Computed values

HSEsol run on beta-gallium mononitride, pressure: 12 GPa finished: calculated smallest direct gap = 3.537 eV; vs experiment: GaN (zinc-blende, F-43m) at ambient pressure: band gap 3.27 eV (approximate value)
optB88-vdW run on monoclinic Na₂Ga₂O₂SSe in Pm, biaxial ε∥ = +1%, (001) plane finished: calculated smallest direct gap = 2.366 eV
HSE06 run on tetragonal calcium wolframate (CaWO₄) in I4₁/a, ε_[001] = -2%, uniaxial finished: calculated smallest direct gap = 5.821 eV, energy relative to the unstrained cell = 1.788 meV/atom, uniaxial stress, positive in tension = -2.228 GPa
B1WC run on rhombohedral NaAlS₂ in R-3m, constrained to the AgAlS₂ lattice finished: calculated smallest direct gap = 2.826 eV
PBEsol run on monoclinic Ba₄P₂FBr in P2/m finished: calculated smallest direct gap = 0.885 eV
DD-r2SCANH run on trigonal In₂AlN₃ in P-3m1, pressure: 3 GPa finished: calculated smallest direct gap = 2.607 eV
MN12-SX run on tetragonal silicon(IV) sulfide in I-42d, ε_[100] = +1%, uniaxial finished: calculated smallest direct gap = 4.341 eV
HSE06 run on cubic Ra₂HgSeO₆ in Fm-3m (remark: doubtful) finished: calculated smallest direct gap = 0.229 eV
evGW@r2SCAN run on tetragonal Cu₂ZnI₄ in I-42m finished: calculated smallest direct gap = 3.472 eV; vs experiment: Cu2ZnI4 (I-42m): band gap 3.1 eV (film, optical absorption)
HSE06 run on Cd2ZnSe2Te in P3m1 finished: calculated smallest direct gap = 1.485 eV
LDA run on monoclinic barium dicarbide (BaC₂) in C2/m, constrained to the CaC₂ lattice (remark: doubtful: a control may not isolate what it is meant to, or may not be quite as described) finished: calculated smallest direct gap = 0.705 eV
PBEsol+SOC run on ZnSbO2I in P21/m finished: calculated smallest direct gap = 1.892 eV
vdW-DF3-opt1 run on monoclinic RbGaBr₃ in C2/m finished: calculated smallest direct gap = 2.896 eV
r2SCAN+D3(BJ) run on trigonal Pb₂CdI₆ in P-31m, -2.25% biaxial strain in (0001), no Poisson relaxation finished: calculated smallest direct gap = 2.853 eV
HSE06 run on Ge2Si in I41/amd, +1% biaxial strain in the (110) plane finished: calculated smallest direct gap = 1.064 eV
HSE06 run on Sb4AlNAs4 in I-4 (remark: doubtful) finished: calculated smallest direct gap = 0.559 eV
r2SCAN+rVV10 run on monoclinic SrCu₂SiSe₂Te₂ in C2 finished: calculated smallest direct gap = 1.120 eV
LDA run on NaAlSe2 in C2/c, +1.6% biaxial strain in the (001) plane, other dimensions held finished: calculated smallest direct gap = 2.308 eV
HSE06 run on rhombohedral ScIn₂AlN₄ in R3m, biaxial ε∥ = +1%, (0001) plane finished: calculated smallest direct gap = 2.798 eV
BLYP+SOC run on tetragonal rutile tin(IV) oxide, pressure: 4.5 GPa finished: calculated smallest direct gap = 1.388 eV; vs experiment: SnO2 (rutile, P42/mnm) at ambient pressure: band gap 3.5 eV
mBEEF run on trigonal LaScCN₂O₂ in P3m1, constrained to the LaYCN₂O₂ lattice finished: calculated smallest direct gap = 3.447 eV
PBEsol run on ZrMo2O8 in Pmn21, +2% uniaxial strain along [010], other dimensions held finished: calculated smallest direct gap = 3.359 eV
rVV10 run on rhombohedral MoCl₆ in R-3, pressure: 8 GPa finished: calculated smallest direct gap = 0.592 eV
HSE06 run on rhombohedral CdZn₃Pb₂O₈ in R-3m finished: calculated smallest direct gap = 0.703 eV